| Compound | Space group | Functional | Result | observed |
|---|---|---|---|---|
| monoclinic HgI4Zn | C2/c, #15 | vdW-DF-cx | density 5.64 g/cm³; energy above competing phases 1 meV/atom | - |
| trigonal AsBiPb | P3m1, #156 | r²SCAN, intrinsic part, bands filled at 300 K | spin Hall conductivity in r2SCAN 768 ħ/e S/cm; spin Hall conductivity in r2SCAN with the spin along its own flow 377 ħ/e S/cm | - |
| monoclinic AsRhSb | P2_1/c, #14 | r2SCAN | static permittivity 35 | - |
| rhombohedral F3Ir | R-3c, #167 | r2SCAN | energy of formation -1.5 eV per atom | formation enthalpy = -1013 kJ/mol for Ir2F6, or -1.312 eV/atom (0 K) |